Computed values

r2SCAN+rVV10 gives the (10-10) surface of Co a workfunction of 4.82 eV. Experiment gives CoSi (P213) a work function of 4.87 eV (polycrystal). RPBE//rev-vdW-DF2 gives the (301) surface of CoSi (cobalt monosilicide) (P2<sub>1</sub>3, no. 198) (outer planes as cut: Co/Co/Co/Co at depths of 0.0/0.2/0.3/0.5 Å) (remark: not checked against measurements) a workfunction of 4.22 eV. Measurements on CoSi2 (Fm-3m) find a work function of 4.4 eV. rev-vdW-DF2 predicts that the (221) surface of CoSi2 (Fm-3m) (outer planes as cut: Co/Si2/Co/Si2 at depths of 0.0/0.4/0.9/1.3 Å) (remark: not checked against measurements) has a workfunction of 4.83 eV. RPBE on rescaled PBEsol geometries predicts that the (132) surface of Al<sub>3</sub>Sc (scandium trialuminide) (L12 structure, unreconstructed, vicinal to (111), lowest-energy edge termination in PBEsol at midway chemical potentials, whose least coordinated atom is Sc with 6 neighbours, with 0.33 more Sc atoms per period than the crystal and its terraces would have) (remark: not checked against measurements) has a workfunction of 3.42 eV. In experiments on Pd2Si (P-62m), the work function is 5.1 eV. optB88-vdW//rev-vdW-DF2 predicts that the (20-21) surface of Pd<sub>2</sub>Si (dipalladium silicide) (P-62m, no. 189) (outer planes as cut: Pd/Pd2Si/Si/Pd at depths of 0.0/0.1/0.4/0.5 Å) (remark: not checked against measurements) has a workfunction of 4.95 eV. Experimentally, Cu (Fm-3m) has a work function of 4.46 eV (mean of literature values, contact potential). r2SCAN+rVV10 on rescaled PBEsol geometries gives the (465) surface of Cu (copper) (Fm-3m, no. 225) (non-reconstructed, misoriented from the (111) plane) (remark: not checked against measurements) a workfunction of 4.71 eV. optB88-vdW//rev-vdW-DF2 gives the (221) surface of PtAl2 (Fm-3m) (outer planes as cut: Al2/Pt/Al2/Pt at depths of 0.0/0.5/1.0/1.5 Å) (remark: not checked against measurements; the surface reconstructs far from this termination) a workfunction of 4.30 eV. PBEsol gives the (401) surface of RuAl (ruthenium monoaluminide) (Pm-3m, no. 221) (unreconstructed, vicinal to Al-ended (100), second lowest-energy edge termination in PBEsol at midway chemical potentials, whose least coordinated atom is Al with 8 neighbours, with 0.5 fewer Al atoms per period than the crystal and its terraces would have) (remark: not checked against measurements) a workfunction of 3.87 eV. r2SCAN+rVV10//rev-vdW-DF2 gives the (10-11) surface of Al<sub>5</sub>W (P6<sub>3</sub>22, no. 182) (outer planes as cut: Al/Al/Al/Al at depths of 0.0/0.3/0.6/1.0 Å, number 2 by rising energy of 3 such terminations, which differ deeper down) (remark: not checked against measurements) a workfunction of 4.28 eV. LDA on rescaled PBEsol geometries gives the (110) surface of MoSi<sub>2</sub> (moly disilicide) (C11b structure, unreconstructed) (remark: not checked against measurements) a workfunction of 4.43 eV. RPBE gives W(110) with Ga in a quarter of its top layer (remark: the added element's arrangement is assumed) a workfunction of 4.51 eV. Experiment gives IrSi (Pnma) a work function of 5.08 eV (photoemission in UHV). RPBE//rev-vdW-DF2 predicts that the (201) surface of IrSi (iridium monosilicide) (Pnma, no. 62) (outer planes as cut: IrSi/Ir/Si/Si at depths of 0.0/0.2/0.6/0.9 Å, axes: 5.6 × 3.3 × 6.3 Å) (remark: not checked against measurements) has a workfunction of 4.54 eV. PBEsol predicts that Si/Ru(0001) surface alloy with 0.25 ML Si in the top layer (remark: the added element's arrangement is assumed) has a workfunction of 4.90 eV. RPBE predicts that the rhodium (111) face carrying 25% of a monolayer of I (remark: the added element's arrangement is assumed) has a workfunction of 4.24 eV. In experiments on Al3Ta (phase not stated), the work function is 3 eV (1500 K, approximate). optB88-vdW//rev-vdW-DF2 predicts that the (213) surface of Al3Ta (I4/mmm) (outer planes as cut: Ta/Al/Al/Al at depths of 0.0/0.4/0.7/1.1 Å, axes: 3.8 × 3.8 × 8.6 Å) (remark: not checked against measurements) has a workfunction of 4.12 eV. In experiments on Ir (phase not stated), the work function is 5.4 eV (Richardson work function, thermionic emission). PBEsol predicts that the (331) surface of Ir (iridium) (Fm-3m, no. 225) (non-reconstructed, misoriented from the (111) plane) (remark: not checked against measurements) has a workfunction of 5.20 eV. RPBE on r2SCAN+rVV10 geometries gives a clean (100)-oriented TiN surface a workfunction of 2.63 eV. RPBE//rev-vdW-DF2 predicts that the (001) surface of VAl3 (I4/mmm) (outer planes as cut: Al2/AlV/Al2/AlV at depths of 0.0/2.1/4.1/6.2 Å, axes: 3.8 × 3.8 × 8.3 Å) (remark: not checked against measurements) has a workfunction of 4.15 eV. In the lab, ZrAl3 (phase not stated) shows a work function of 3.31 eV (1400 K, approximate). rev-vdW-DF2 gives the (103) surface of ZrAl3 (I4/mmm) (outer planes as cut: Zr/Al/Al/Al at depths of 0.0/0.4/0.8/1.2 Å, axes: 4.0 × 4.0 × 17.3 Å) (remark: not checked against measurements) a workfunction of 3.79 eV. Experiment gives ZrSi2 (Cmcm) a work function of 3.95 eV. optB88-vdW//rev-vdW-DF2 gives the (021) surface of ZrSi2 (Cmcm) (outer planes as cut: Si/Si/Si/Si at depths of 0.0/0.4/1.3/1.6 Å, axes: 3.7 × 14.8 × 3.7 Å) (remark: not checked against measurements; the surface reconstructs far from this termination) a workfunction of 4.94 eV. Experiment gives TaSi2 (P6222) a work function of 4.71 eV (298 K). r2SCAN+rVV10//rev-vdW-DF2 gives the (10-10) surface of TaSi<sub>2</sub> (tantalum disilicide) (P6<sub>4</sub>22, no. 181) (outer planes as cut: Si2/Si/Ta2/Si at depths of 0.0/0.7/1.4/2.2 Å) (remark: not checked against measurements) a workfunction of 4.57 eV. When NiSi (Pnma) is measured, the work function is 4.84 eV (approximate value). r2SCAN+rVV10//rev-vdW-DF2 gives the (110) surface of NiSi (nickel monosilicide) (Pnma, no. 62) (outer planes as cut: Si/Si/Ni2/Si at depths of 0.0/0.4/0.9/1.4 Å, axes: 5.2 × 3.4 × 5.6 Å) (remark: not checked against measurements) a workfunction of 4.70 eV. rev-vdW-DF2 gives the (012) surface of Rh<sub>2</sub>Si (Pnma, no. 62) (outer planes as cut: Rh/Rh/Si/Si at depths of 0.0/0.1/0.3/0.5 Å, axes: 5.5 × 3.9 × 7.4 Å) (remark: not checked against measurements) a workfunction of 4.89 eV. In experiments on the (100) surface of Nb (Im-3m), the work function is 3.95 eV (bcc, single crystal, (100) face, thermionic emission). r²SCAN gives the (100) surface of Nb (Im-3m) (16.5 Å slab, relaxed in the 1×1 cell, cut between atomic planes 1.65 Å apart) a workfunction of 3.49 eV. r2SCAN+rVV10//rev-vdW-DF2 gives the (001) surface of AlCu (C2/m, no. 12) (outer planes as cut: Al/Cu/Cu/Al2Cu at depths of 0.0/1.2/1.3/2.6 Å, axes: 12.1 × 4.1 × 6.9 Å) (remark: not checked against measurements) a workfunction of 4.55 eV. In experiments on Ni2Si (Pnma), the work function is 4.94 eV. RPBE//rev-vdW-DF2 predicts that the (111) surface of Ni2Si (Pnma) (outer planes as cut: Ni/Ni/Ni/Ni at depths of 0.0/0.2/0.3/0.4 Å, axes: 5.0 × 3.7 × 7.0 Å) (remark: not checked against measurements) has a workfunction of 4.54 eV. RPBE gives the (211) surface of Mo a workfunction of 3.91 eV. PBEsol predicts that Au/Ta(110) surface alloy with 0.25 ML Au in the top layer (remark: the added element's arrangement is assumed) has a workfunction of 4.52 eV. When NbSi2 (P6222) is measured, the work function is 4.2 eV. r2SCAN+rVV10//rev-vdW-DF2 gives the (10-11) surface of NbSi2 (P6422) (outer planes as cut: Si/Si/Si/Si at depths of 0.0/0.6/0.7/1.3 Å) (remark: not checked against measurements) a workfunction of 5.10 eV. r2SCAN+rVV10//rev-vdW-DF2 predicts that the (101) surface of TiSi (Pnma) (outer planes as cut: TiSi/Ti/Ti/TiSi at depths of 0.0/1.0/1.4/2.4 Å, axes: 6.5 × 3.6 × 5.0 Å) (remark: not checked against measurements) has a workfunction of 4.19 eV. In experiments on Pt2Si (I4/mmm), the work function is 5.6 eV (approximate mid-value of reported values). RPBE//rev-vdW-DF2 predicts that the (301) surface of Pt2Si (I4/mmm) (outer planes as cut: Pt/Pt/Si/Pt at depths of 0.0/0.6/1.0/1.3 Å, axes: 4.0 × 4.0 × 6.0 Å) (remark: not checked against measurements) has a workfunction of 4.66 eV. When WSi2 (I4/mmm) is measured, the work function is 4.62 eV. optB88-vdW//rev-vdW-DF2 gives the (001) surface of WSi<sub>2</sub> (tungsten silicide) (I4/mmm, no. 139) (outer planes as cut: W/Si/Si/W at depths of 0.0/1.3/2.6/3.9 Å, axes: 3.2 × 3.2 × 7.9 Å) (remark: not checked against measurements) a workfunction of 4.60 eV.